Computed values

Within r2SCAN+D3(BJ), C16H12N2O8PtS4 [P-1] is found to have a unit cell dimension a of 7.668 Å, a length of lattice vector b of 8.079 Å, a unit-cell edge length c of 8.803 Å, a crystal density of 2.372 g/cm^3, a mean nearest-neighbour distance of 1.215 Å and a shortest Pt–neighbor distance in the first coordination shell of 2.297 Å. When it is measured, a = 7.701, b = 8.451, c = 8.682 Å (173 K, X-ray diffraction, on the paper's own axes).
Ta3NbMo2 [P4/mmm] was studied in DFT (PBEsol), where its density of states within about 0.4 eV of the Fermi energy equals 0.955 states/eV per atom.
Co8 Ir2 Ni1 Pt1 [C2] was studied in DFT (PBEsol), where its ΔEf equals 0.03 eV per atom.
Within LDA+SOC, C1 V2 [P-3m1] is found to have a density of states within about 0.2 eV of the Fermi energy of 0.568 states/eV per atom and an average electron speed at the Fermi level of 2.090 10⁵ m/s.